SCAN predicts that GaSc2InN4 [P1] (remark: doubtful: it includes the strain energy of another functional's geometry) has an energy of mixing ΔE_mix (reference states: GaIn₃N₄ and GaSc₃N₄, both in space group Cm) of 42.44 meV atom⁻¹.
PBE predicts that the NaYAgIn (110) surface [P4mm] (7.7 Å film) has a workfunction of 3.36 eV.
r2SCAN gives a neutral Pb vacancy (site 2 of 2) in PbSiGe2 [P1] (32-atom cell, from the pure elements) a defect formation energy of 2.04 eV.
LDA gives a (001) film of RhCo (about 8 Å thick ({10-11} on the underlying hexagonal axes)) a net spin moment of 1.12 Bohr magnetons per atom.
PBE predicts that the TaSiC₂ (112̄0) surface [P3m1] (9.7 Å film) has a density of electronic states g(E) within roughly 0.2 eV on either side of the Fermi level of 0.307 states/eV per atom.
HSEsol predicts that the rock-salt magnesia (001) surface (4.2 Å film) has an electron affinity (EA) of 1.71 eV. Experiment gives MgO (Fm-3m) an electron affinity of 1 eV.
PBE predicts that an As_{Se} center in cadmium(II) selenide (CdSe) [Cmc2₁] (under -0.8% of biaxial strain in the (11-20) plane, 25% As) has a theoretical widest gap in the density of states around EF of 0.342 eV and a theoretical gap between the highest occupied and lowest unoccupied levels of 0.000 eV. Measurements on undoped CdSe (phase not stated) find a band gap of 1.7 eV (bulk macrocrystals).
HSE06@PBE predicts that ordered In₀.₅Al₀.₅N [P3m1] has a theoretical electronic band gap of 1.72 eV. Experiment gives In0.5Al0.5N (alloy, wurtzite, P63mc) an optical gap of 2.56 eV (film, sputtered on sapphire, degenerate n-type 10^20-10^21 cm-3, Burstein-Moss shifted).
PBEsol gives NaCuHgI4 [P222] (remark: doubtful) a reciprocal of the direction-averaged inverse hole effective mass of 1.119 m_e.
LDA predicts that a V_{S}⁰ center (site 4 of 5) in W₂Mo₂S₅Se₃ [P3m1] (36-atom cell, from the pure elements) (remark: doubtful: it includes the strain energy of another functional's geometry) has a defect formation energy of 3.69 eV.
HSEsol gives a 2D slab of 1T-Sc₂CCl₂ (2 layers) an ionization energy of 6.43 eV.
PBEsol gives the TiWCP (112̄0) surface [R3m] (6.3 Å film) an average distance from each atom to its closest neighbor of 2.161 Å, a distance between the top and bottom atomic planes of the slab of 5.251 Å and a min. internuclear distance of 2.052 Å.
PBEsol predicts that HfNiSi2 [Pmn21] has a density of electronic states g(E) within roughly 0.2 eV on either side of the Fermi level of 0.294 states/eV per atom.
PBE gives the LaIn₃ (111) surface [Pm3̄m] (13.9 Å film) a surface formation energy of 0.68 J/m².
PET-OMat-S (machine-learned potential) gives InAlO3 [R3c] a cell volume per atom of 10.5 Å3/atom.
PBE+rVV10L predicts that the t-hafnium dioxide (100) surface (3.6 Å film) has a theoretical direct gap Eg,dir of 3.861 eV. As measured, bulk HfO2 (monoclinic, P21/c) has a smallest direct gap of 5.61 eV (powder, 300 K, diffuse reflectance).